With r²SCAN+rVV10, we obtain for Sn2Sb2Te5 (R3m, #160) (biaxial ε∥ = +1%, (0001) plane) an atomic volume of 33.4 Å³ per atom.

Calculations on CaCd2As2 (P-3m1) (+1.5% biaxial strain in the (0001) plane) with GW (G0W0@PBE) yield a calculated band gap of 0.53 eV.

Calculations on Sn2CGe (R3m) with WC yield a calculated band gap of 0.00 eV.

With DFT-PBEsol, we obtain for a two-dimensional crystal of TaSnSe2S2 a lattice constant a of 3.581 Å, a unit-cell edge length b of 6.620 Å, a mean nearest-neighbour (NN) spacing of 2.518 Å and a separation of the outermost nuclei along the surface normal of 3.008 Å.

Calculations on Na3BiSe3 (P213) with DFT-PBE yield a direction-averaged hole mass mh (harmonic mean) of 1.635 mₑ.

Calculations on ordered W0.5Mo0.5O3 (Cmcm, #63) (Cmcm chemical order, 67% hetero-pairs) with DFT-PBE yield a ΔHf of -2.05 eV/atom.

With PET-OMat-S (machine-learned potential), we obtain for Mn2PBr (Cm, #8) (uniaxial strain ∥ [100]: -2%) (remark: doubtful: it relaxed to a cell whose proportions differ from the given one's by over 8%) an atomic volume of 17.6 Å³ per atom.

With DFT-r2SCAN, we obtain for HYO2 (Pmn21) a min. optical phonon freq. at Γ (imag. as negative) of 116.9 1/cm, an average electronic part of the relative permittivity of 3.391 and an orientationally averaged refractive index in the long-wavelength limit of 1.841.

Calculations on Mo2ReS6 (P3m1) (at 2 GPa) with PBE+D3(BJ) (remark: doubtful) yield a magnetization M of 0.03 μ_B/atom.

Calculations on NiO (R-3m, #166) with DFT-r2SCAN yield an atomic volume of 9.0 Å³ per atom. In the lab, NiO (Fm-3m) shows a volume of 9.12 Å³/atom (diffraction).

Calculations on Ag2PdAl (P3m1) (at 2.5 GPa) with SCAN yield a calculated band gap of 0.00 eV.

Calculations on FePt2 (I4/mmm) with DFT-r2SCAN yield a min. optical phonon freq. at Γ (imag. as negative) of 82.40 1/cm.

Calculations on HfWTi3C5 (R3m, #160) with DFT-PBE yield an atomic volume of 10.7 Å³ per atom.

With DFT-PBEsol, we obtain for ordered Ga0.5Al1.5O3 (R-3, #148) an atomic volume of 9.4 Å³ per atom.

With DFT-PBE, we obtain for β-Cu2HgI4 (I-42m, #121) (+2.4% strain along the [110] axis, no transverse cell relaxation) a direction-averaged hole mass mh (harmonic mean) of 0.475 mₑ, an elastic strain energy of 1.818 meV/atom and a tension-positive uniaxial stress of 0.741 GPa.

With DFT-PBEsol, we obtain for ordered Ge0.375Si0.625 (Cmm2, #35) a calculated band gap of 0.31 eV.